Calculated properties

Q: What does DFT (LDA) give for the H(O) defect in CaO (substituted fraction x = 1/27) (remark: doubtful: it includes the strain energy of another functional's geometry)?
A: The ΔE_sub is 6.33 eV.

Task: estimate the DFT-r2SCAN result for the Hg(Ag) defect in BeAg2SnTe4 (I-42m) (substituted fraction x = 1/8).
Answer: ΔE_sub 0.14 eV

Task: estimate the EV93 result for a (10-10) surface slab of NaSrBi (~7 Å thick, indexed on the ordered crystal's axes).
Answer: calculated direct gap Eg,dir 0.228 eV

Q: What does DFT-r2SCAN give for the neutral Bi(i) defect in La4BiAsSe2 (P2/m) (vs. pure elements, 32 atoms/cell)?
A: The defect formation energy is 3.08 eV.

Q: What does DFT (LDA) give for a 2D sheet of CdCl2-type CoCl2 (R-3m) (number of layers: 2)?
A: The energy of cleavage is 0.13 J/m2.

Task: estimate the DFT-r2SCAN result for Fr4SbAs5 (Cm).
Answer: atomic volume 44.2 Å^3/atom

Task: estimate the DFT-r2SCAN result for CaMgW2O8 (I-4) (remark: doubtful).
Answer: electron band mass 2.47 m_e

Task: estimate the DFT-r2SCAN result for Li4Nb4S7O (Cm).
Answer: mean nearest-neighbour (NN) distance of oxygen for a coordination number of 6 2.320 Å and mean nearest-neighbour (NN) distance of sulfur for a coordination number of 6 2.521 Å

Task: estimate the DFT-r2SCAN result for SrMg5S6 (C2/m).
Answer: directionally averaged hole effective mass (harmonic mean) 0.550 m_e

Q: What does DFT-r2SCAN give for the (100) surface of Pb2CdSeTe2 (C2/m) (13.0 Å film)?
A: The E_vac − E_VBM is 4.79 eV.

Task: estimate the DFT (LDA) result for a 2D sheet of ReOF2 (C2/m) (number of layers: 2).
Answer: mean density of states in a window of roughly ±0.2 eV centred on EF 0.202 states/eV per atom

Task: estimate the HSE06@PBE result for wurtzite AlAs (11-20) (14.0 Å thick layer).
Answer: calculated direct gap Eg,dir 2.442 eV
In the lab, bulk AlAs (zincblende, F-43m) shows a smallest direct gap of 3.02 eV (300 K, earlier measurement quoted from literature).

Q: What does DFT-PBEsol give for CsNa2TaS4 (100) (I-42m) (7.2 Å thick layer)?
A: The E_vac − E_CBM is 3.26 eV.

Task: estimate the r2SCAN+D3(BJ) result for the neutral Mo(W) defect (next to 6 Se) in W3MoSSe7 (Cm) (24-atom simulation cell).
Answer: average outward relaxation of the first-neighbor shell around the defect -0.001 Å and largest atomic shift in the host crystal 0.007 Å

Q: What does SevenNet-l3i5+D3(BJ) (machine-learned potential) give for the As(Se) defect (site 1 of 3) in W2SSe3 (Pmm2) (substituted fraction x = 1/12)?
A: The ΔE_sub is 0.89 eV.

Q: What does DFT-r2SCAN give for the W(Zr) defect (15-fold site) in Zr3Pd2Zn7 (C2/m) (substituted fraction x = 1/9)?
A: The ΔE_sub is 1.21 eV.

Q: What does DFT-HSE06 give for a neutral Ge-on-Pt antisite in LaPt4Ge12 (Im-3) (34-atom cell)?
A: The mean density of states in a window of roughly ±0.4 eV centred on EF is 0.332 states/eV per atom.

Task: estimate the DFT-PBEsol result for the Sb(Si) defect in Cu2FeSiSe4 (Fmm2) (substituted fraction x = 1/4).
Answer: ΔE_sub 1.13 eV

Task: estimate the DFT-PBEsol result for the Cu(Ni) defect (next to 3 Ga, 1 La, 3 Ni and 3 Y) in LaYNi4Ga2 (P-6m2) (substituted fraction x = 1/16).
Answer: ΔE_sub 0.31 eV

Q: What does PBEsol+DMFT give for LaYCo2 (Amm2)?
A: The maximum dynamically screened moment of a d shell in the paramagnetic state is 0.293 μB, the max. d-shell μ_inst is 1.479 μB and the ratio of the quasiparticle effective mass to the band mass is 1.421.

Task: estimate the DFT-PBEsol result for PbRu2TiO6 (R3).
Answer: mean density of states in a window of roughly ±0.4 eV centred on EF 0.591 states/eV per atom, spin polarisation near the Fermi level -32.60 % and largest on-site spin moment 0.638 μB

Task: estimate the DFT (LDA) result for Br substituting for Ge in pyrite-type GeN2 (Pa-3) (1 in 8).
Answer: calculated widest gap in the density of states around EF 0.967 eV and calculated electronic gap between occupied and empty levels 0.000 eV

Task: estimate the vdW-DF3-opt1 result for the (110) surface of Nb5Mo4Co (P4/mmm) (4.5 Å film).
Answer: work function φ 4.60 eV

Task: estimate the MACE-MPA-0 (machine-learned potential) result for the (10-10) surface of W2Co3Ni3 (R32) (5.8 Å film).
Answer: specific surface energy 2.59 J/m2